First-principles data

Calculations on InCuTe₂ (P-42₁m, No. 113) (at the lattice parameters of ScCuTe₂) with r²SCAN yield an electronic density of states near the Fermi level (within about 0.4 eV) of 0.470 states/eV per atom and a highest phonon frequency at q = 0 for the cell used in the calculation of 180.8 1/cm. With RPA@r2SCAN, we obtain for Ag₂RhO₂F (P-3m1, No. 164) an E_form of -0.70 eV atom⁻¹. With PET-MAD-S 1.6 (machine-learned potential), we obtain for Nb2W3Mo4 (P-3m1) (-1% biaxial strain in the (0001) plane) a lowest optical-branch frequency at the BZ center (negative for an imaginary mode) of 101.2 1/cm. With PET-MAD-S 1.6 (machine-learned potential), we obtain for CsKCdS₂ (P3m1, No. 156) (remark: without LO-TO splitting) a highest-frequency Γ mode without LO–TO splitting of 286 1/cm. Calculations on Li₄ZnN₂ (R-3m, No. 166) with MS1 yield an E_form of -0.43 eV atom⁻¹. With r²SCAN, we obtain for CrB-type niobium monoboride (Cmcm, No. 63) ((001) in-plane biaxial strain of +1.6%) (remark: without LO-TO splitting) a highest-frequency Γ mode without LO–TO splitting of 631 1/cm. With r²SCAN, we obtain for Ca2VO3 (Immm) (+1.6% uniaxial strain along [010], other dimensions held) a calculated bandgap of 2.13 eV. With r²SCAN, we obtain for Y2O (P63mc) an electronic density of states near the Fermi level (within about 0.2 eV) of 0.853 states/eV per atom. Calculations on copper(III) fluoride (P6₃22, No. 182) ((10-10) in-plane biaxial strain of -3%) with HSE yield a calculated bandgap of 0.40 eV. With TM, we obtain for BaAl₂Zn₂ (I4/mmm, No. 139) an E_form of -0.19 eV atom⁻¹. Measurements on unstrained Cd (P63/mmc) find an electron–phonon coupling constant of 0.4. Calculations on hcp cadmium (-2.25% strain along [11-20], no Poisson relaxation) with r²SCAN yield a lowest optical-branch frequency at the BZ center (negative for an imaginary mode) of 35.38 1/cm, a λ_ep of 0.682 and an electronic mean free path at T = 300 K of 11.51 nm. With r²SCAN, we obtain for Hf2PtNiGe2 (R3m) a directional harmonic mean hole mass ⟨1/m_h*⟩⁻¹ of 0.505 m_e. Calculations on Ti2Nb2CN3 (Imm2) with HSE yield a calculated bandgap of 0.00 eV. Calculations on BaPtWO₆ (P312, No. 149) with LDA (remark: without LO-TO splitting) yield a highest-frequency Γ mode without LO–TO splitting of 757 1/cm. Calculations on MgTiAg₄ (Cmmm, No. 65) with r²SCAN (remark: without LO-TO splitting) yield a highest-frequency Γ mode without LO–TO splitting of 251 1/cm. With r²SCAN, we obtain for zinc cyanamide (I-42d, No. 122) a lowest optical-branch frequency at the BZ center (negative for an imaginary mode) of 57.33 1/cm, an average lattice thermal conductivity at 300 K of 5.669 W/mK, a κ_L (⊥ c, 300 K) of 5.441 W/mK, a lattice thermal conductivity parallel to c (300 K) of 6.125 W/mK and an isotopically pure lattice thermal conductivity κ_pure at 300 K, averaged over x, y and z of 5.743 W/mK. With PET-OMat-S (machine-learned potential), we obtain for CuAgSb (P4/nmm) a lowest optical-branch frequency at the BZ center (negative for an imaginary mode) of 58.74 1/cm. Experimentally, SiS2 (I-42d) has a volume of 21.34 Å³/atom (diffraction). With r2SCAN+D3(BJ), we obtain for CdI2-type silicon disulfide a mean atomic volume of 18.0 Å3/atom. With GGA-PBEsol, we obtain for AuGa2 (Ibam) an electronic density of states near the Fermi level (within about 0.2 eV) of 0.311 states/eV per atom, a ħω_p (directional average) of 6.710 eV and a product of resistivity and electron mean free path, averaged over directions of 11.55 10⁻¹⁶ Ω m². Calculations on BiTe2 (C2/m) with GGA-PBEsol yield an electronic density of states near the Fermi level (within about 0.2 eV) of 0.440 states/eV per atom. With GGA-PBEsol, we obtain for Ta₃WN₄ (P-6m2, No. 187) a bulk modulus B_0 of 372 GPa. With r2SCAN+D3(BJ), we obtain for Sr2TeBr2 (R-3m) a CBM effective mass of 0.60 m_e. Calculations on TiMo₂Si₂C₅ (R3m, No. 160) with AM05 yield an electronic density of states near the Fermi level (within about 0.2 eV) of 0.422 states/eV per atom. With GGA-PBEsol, we obtain for InGaBSb₃ (Imm2, No. 44) an electronic density of states near the Fermi level (within about 0.2 eV) of 0.089 states/eV per atom, a Voigt–Reuss–Hill shear modulus of 28.55 GPa, a Hill Young's modulus E_H of 73.73 GPa, a Poisson's ratio (Voigt–Reuss–Hill average) of 0.291, an estimated Vickers hardness (empirical correlation) of 4.311 GPa and an isotropic aggregate V_P of 4.069 km s⁻¹. With r²SCAN, we obtain for Sn₂GeC₅ (Pm, No. 6) an electronic density of states near the Fermi level (within about 0.2 eV) of 0.262 states/eV per atom. With vdW-DF-cx, we obtain for Zr2WRh (P4/mmm) a mean atomic volume of 17.8 Å3/atom. Calculations on Mn₃FeAl₄ (P4/mmm, No. 123) with SevenNet-0 (machine-learned potential) (remark: without LO-TO splitting) yield a highest-frequency Γ mode without LO–TO splitting of 319 1/cm. With SevenNet-0 (machine-learned potential), we obtain for AgInSe₂O₈ (C2/m, No. 12) a lowest optical-branch frequency at the BZ center (negative for an imaginary mode) of 22.77 1/cm. When BaAl2O4 (P63) is measured, the optical gap is 6.5 eV (roughly, at 10 K, by ultraviolet excitation spectroscopy, on a powder). Calculations on barium aluminate (C2, No. 5) (-3.6% strain along [001], no Poisson relaxation) with HSE yield a calculated lowest direct bandgap of 6.245 eV. Calculations on La₂Rh (R-3m, No. 166) with PET-OMat-S (machine-learned potential) yield a mean atomic volume of 32.6 Å3/atom. With r²SCAN, we obtain for TiNb₂Si₂ (P4/mbm, No. 127) an electronic density of states near the Fermi level (within about 0.4 eV) of 0.340 states/eV per atom. With HSE03, we obtain for TaZr3CN3 (Pmm2) a calculated bandgap of 0.00 eV.